Simulation summary

1. monoclinic InAl2Sb3 [Cc]: DD-r²SCANH with spin-orbit coupling calculated bandgap 1.50 eV
2. Ag3AsSe4 [I-42m]: r2SCAN density 5.67 g/cm³, energy above the lowest-energy combination of other phases 35 meV/atom, E_coh 2.80 eV per atom
3. HfN [P63/mmc], no spin: r2SCAN ΔEf -1.77 eV per atom [lab value: HfN (Fm-3m): formation enthalpy -369.3 kJ/mol (298 K)]
4. (2 1 -1) monoclinic Sn5O6 surface [P2_1/c]: the study of adsorption in HSE06+D4 (starting from r²SCAN+rVV10's structures) adsorption energy E_ads of CO calculated using HSE06 with the D4 dispersion correction -0.41 eV
5. ScHf3Si4 [Pm]: r2SCAN density 8.40 g/cm³, energy above the lowest-energy combination of other phases 12 meV/atom, E_coh 6.10 eV per atom, DOS at the Fermi level 0.41 per eV per atom
6. Ca4LaO(BO3)3 [Cm]: an estimate of Eu²⁺'s light (r²SCAN+U ΔSCF and a learned potential's force constants, scaled to measurement) estimated Eem(Eu²⁺, 5d → 4f) 1.70 eV
7. (1 1 0) cubic Mn3Co8Si5 surface [Pm-3m]: r2SCAN ΔE_ads of undissociated N2 at the r²SCAN level -0.85 eV
8. Li2ZrBr6 [P-31m]: r²SCAN+rVV10 bulk modulus K 17 GPa
9. rhombohedral Ta2Al4C5 [R-3m]: a learned potential, on slabs that it relaxed and DFT didn't Wulff-averaged surface energy from slabs optimized by a machine learning interatomic potential without DFT relaxation 1.65 J/m^2, surface area share of the dominant form in the equilibrium morphology (slabs relaxed by ML potential, not DFT) 60 %, flatness of the Wulff polyhedron based on surface slabs relaxed only with a machine-learned force field 1.5, Wulff shape elongation (MLIP-relaxed slabs, no DFT relaxation) 1, sphericity of the equilibrium crystal shape from slabs relaxed with a machine-learning potential rather than DFT 0.82
10. NiAs-type IrSb: r2SCAN bulk modulus K 178 GPa
11. (1 1 0) brownmillerite Sr2In2O5 surface [Ima2]: r²SCAN+rVV10 surface formation energy 1.43 J/m^2
12. triclinic TlSbSeS [P-1]: r²SCAN+rVV10 density 6.43 g/cm³, energy above the lowest-energy combination of other phases 15 meV/atom, E_coh 3.12 eV per atom
13. orthorhombic ZrPdGa2 [Pnma]: r2SCAN density 8.40 g/cm³, energy above the lowest-energy combination of other phases -20 meV/atom, E_coh 4.59 eV per atom, DOS at the Fermi level 0.14 per eV per atom
14. (10-14) rhombohedral PdPt2Sb2 surface [R-3m]: RPBE (remark: on (10−14), next to Pt) E_ads(dissociated H2, adjacent fragments, RPBE) 0.00 eV
15. (1 0 0) orthorhombic La3PtSn surface [Pnma]: r²SCAN+rVV10 work function 2.96 eV
16. tetragonal LiMg6GaO8 [P4/mmm]: r2SCAN optical dielectric constant calculated with r2SCAN 3.20